| Compound | Symmetry | Case | Functional | Calculated E_gap [eV] | experimental value |
|---|---|---|---|---|---|
| CdPt4Pd4 | I4/mmm | - | DFT-r2SCAN | 0.00 | - |
| RbKTe2 | P-62m | - | DFT-HSE06 | 1.17 | - |
| β-tin(II) tetraborate | - | - | DD-RSH-CAM with spin-orbit coupling | 5.84 | - |
| RhIn24As7Se24 | P1 | spin polarisation off | r2SCAN+rVV10 | 0.55 | - |
| PbSb2O6-type calcium metaantimonate | P-31m | start: r²SCAN | GW (G0W0@r2SCAN) | 5.59 | band gap = 5.0 eV (powder, optical) |
| Mo2RuSe4 | P-1 | - | DFT-HSE06 | 0.86 | Mo2RuSe4 (Chevrel phase, R-3): band gap = 1.3 eV |
| LaAsSe4 | P-1 | - | rev-vdW-DF2 | 0.34 | - |
| ZnTi4N2 | Cmcm | - | DFT-HSE06 | 0.00 | - |
| Zn15SrGe16As8P24 | P1 | spin polarisation off | r2SCANh | 1.75 | - |
| BiSb7Te12 | C2/m | - | DFT-HSE06 | 0.53 | - |
| Ga8BeZn12Cd3Ag8S32 | P1 | - | r2SCANh | 2.78 | - |
| Ca2CdP2 | Cmc21 | - | r2SCAN+rVV10 | 1.58 | optical gap = 1.98 eV (at an unstated temperature, by optical measurements) |